Simulation summary

compound, space group, case, method, remark, result, expt.
rhombohedral Sc2TeSe, "R3m, no. 160", "iodine substitutional on tellurium, x_I = 25%", r²SCAN, -, unit-cell parameter a 3.902 Å; c lattice constant 20.84 Å; average bond length at the dopant site (6 nearest neighbors) 3.129 Å; per-atom volume change ΔV/V_0 0.983 %, -
hexagonal tantalum tungsten molybdenum phosphide TaWMoP3, "P-6m2, no. 187", -, r²SCAN, -, unit-cell parameter a 3.256 Å; c lattice constant 19.42 Å, -
monoclinic Ru-Rh-Al compound Ru5Rh2Al7, "P2/m, no. 10", "iron substitutional on rhodium, 1/4 substitution", r²SCAN, -, unit-cell parameter a 6.645 Å; cell length b 3.007 Å; c lattice constant 9.393 Å; average bond length at the dopant site (8 nearest neighbors) 2.681 Å; per-atom volume change ΔV/V_0 0.331 %, -
ZrSn3S4Se4, C2/m, "Te substituting for S (next to 2 Sn and 1 Zr), 1 in 8", r²SCAN, -, unit-cell parameter a 13.11 Å; cell length b 7.590 Å; c lattice constant 7.693 Å; average bond length at the dopant site (3 nearest neighbors) 2.909 Å; per-atom volume change ΔV/V_0 2.682 %, -
sulvanite Cu3NbTe4, P-43m, -, r²SCAN, -, unit-cell parameter a 5.962 Å, "a = 5.922 Å (powder, X-ray diffraction)"
triclinic lithium silver manganese chloride Li2AgMnCl6, "P1, no. 1", "selenium substitutional on chlorine (site 5 of 6), x_Se = 16.7%", r²SCAN, doubtful, unit-cell parameter a 6.325 Å; cell length b 6.401 Å; c lattice constant 6.876 Å; average bond length at the dopant site (4 nearest neighbors) 2.622 Å; per-atom volume change ΔV/V_0 1.651 %, -
tetragonal Cr-Rh-Pt-Pd compound CrRhPtPd, "P4mm, no. 99", "vanadium substitutional on chromium, 1/8 substitution", PBEsol, -, unit-cell parameter a 2.685 Å; c lattice constant 7.604 Å; average bond length at the dopant site (12 nearest neighbors) 2.633 Å; per-atom volume change ΔV/V_0 0.276 %, -
monoclinic cadmium gallium oxide CdGa4O7, "C2/c, no. 15", -, r²SCAN, -, unit-cell parameter a 12.93 Å; cell length b 9.096 Å; c lattice constant 5.588 Å; cell angle beta (conventional cell) 104.6 deg, -
diamond cubic silicon, "Fd-3m, no. 227", "cadmium on a lattice site, 1/54 substitution", r²SCAN, -, unit-cell parameter a 5.461 Å; average bond length at the dopant site (4 nearest neighbors) 2.518 Å; per-atom volume change ΔV/V_0 0.883 %, -
Cd2Hg3Zn3S8, P-4, "Al substituting for Zn (site 1 of 2), 1 in 6", r²SCAN, -, unit-cell parameter a 5.754 Å; c lattice constant 11.34 Å; average bond length at the dopant site (4 nearest neighbors) 2.279 Å; per-atom volume change ΔV/V_0 1.115 %, -
monoclinic H2MnPCO6, "C2/m, no. 12", -, r²SCAN, -, unit-cell parameter a 5.989 Å; cell length b 14.99 Å; c lattice constant 5.515 Å, -
tetragonal cesium rubidium sodium selenide CsRbNa2Se2, "P4mm, no. 99", -, HSE06, -, unit-cell parameter a 4.940 Å; c lattice constant 8.029 Å; density 3.578 g/cm^3; average distance from each atom to its closest neighbor 3.176 Å; mean Se–neighbor distance (4 nearest neighbors) 2.952 Å, -